Simulation summary

rMS-RPBEl predicts that Ba2MgSr in P4/mmm, No. 123 has a mean atomic volume of 54.1 Å3/atom.
PBEsol gives CdMgSe2 in I4_1/amd, No. 141 a mean atomic volume of 21.4 Å3/atom.
GFN1-xTB (tight binding) gives rock-salt TiN in Fm-3m a mean atomic volume of 9.2 Å3/atom. Experiment gives it a volume of 9.49 Å³/atom (diffraction).
HSE06 predicts that Zr2Ti2PbSb in I4mm has a mean atomic volume of 20.8 Å3/atom.
PBEsol gives Si7Sn in I-42m, No. 121 a mean atomic volume of 21.5 Å3/atom.
PBEsol predicts that AuCaSr3 in Pm-3m, No. 221 has a mean atomic volume of 44.2 Å3/atom.
BEEF-vdW gives InKMgSr in F-43m, No. 216 a mean atomic volume of 38.0 Å3/atom.
r²SCAN+D3(BJ) predicts that BeSe in P-3m1 has a mean atomic volume of 18.3 Å3/atom.